Computed values

[PBEsol] Co4NiRu (Amm2, no. 38): volume = 10.9 Å³/atom
[MS-PBEl] PtNi2Ge (I-4m2): volume = 12.4 Å³/atom
[SevenNet-l3i5 (machine-learned potential)] LaMnRh2Y (Imm2, no. 44): volume = 21.3 Å³/atom
[r2SCAN] Hf3MgN4 (I4/mmm, no. 139): volume = 11.2 Å³/atom
[HSE06+D3] C4H5NO3 (P2_12_12_1, no. 19), at a pressure of 4 GPa: volume = 7.8 Å³/atom; vs experimental value: C4H5NO3 (P212121) at ambient pressure: volume = 9.60 Å³/atom (295 K, diffraction)
[PBEsol] Rh2Co3 (Fmmm), at 2.5 GPa: volume = 12.0 Å³/atom
[PBEsol] CoSiSm (P4/nmm, no. 129), at a pressure of 9 GPa: volume = 16.0 Å³/atom
[PET-OMat-S (machine-learned potential)] SrPd2O6 (P-31m): volume = 14.3 Å³/atom
[SevenNet-0 (machine-learned potential)] Al3As2InP2 (Pm, no. 6): volume = 23.4 Å³/atom
[PET-OMat-S (machine-learned potential)] B2 RuV (Pm-3m, no. 221): volume = 13.6 Å³/atom; vs experimental value: volume = 13.50 Å³/atom (diffraction)
[PBEsol] SnSi3O8 (C2), +1.5% biaxial strain in the (001) plane: volume = 16.1 Å³/atom
[TM] In3Rh2Ti3 (P-62m, no. 189): volume = 17.4 Å³/atom
[PET-OMAD-S (machine-learned potential)] Ag5Cu3 (I4mm, no. 107): volume = 14.7 Å³/atom
[PET-OMAD-S (machine-learned potential)] tetragonal perovskite strontium hafnium oxide: volume = 13.4 Å³/atom
[rVV10] C4H10N4O2 (P-1, no. 2), at a pressure of 4 GPa (remark: doubtful: the cell isn't fully relaxed): volume = 7.1 Å³/atom
[LDA] Br2PdTe6 (P-1, no. 2): volume = 28.2 Å³/atom
[SOGGA] inverse perovskite InNTi3, +1% biaxial strain parallel to (001): volume = 14.3 Å³/atom
[PBEsol] Ag4Cd2GeS8Sn (Pm, no. 6), at a pressure of 1.5 GPa: volume = 22.5 Å³/atom
[PBEsol] diyttrium trisulfide (Fddd, no. 70), -1% biaxial strain parallel to (001): volume = 24.7 Å³/atom; vs experimental value: unstrained Y2S3 (P21/m): volume = 23.57 Å³/atom (293 K, diffraction)
[r2SCAN+D3(BJ)] InSbSe3 (P3m1, no. 156): volume = 26.4 Å³/atom
[r2SCAN] Ni4Pt3Ru (Pmm2, no. 25) (remark: doubtful): volume = 12.9 Å³/atom
[r2SCAN] La2NiGaO6 (C2/m), no spin: volume = 11.5 Å³/atom
[SevenNet-0 (machine-learned potential)] CdMgSSe (R3m, no. 160): volume = 26.5 Å³/atom
[MACE-MPA-0 (machine-learned potential)] elemental ruthenium (Im-3m, no. 229): volume = 14.5 Å³/atom; vs experimental value: Ru (P63/mmc): volume = 13.57 Å³/atom (diffraction)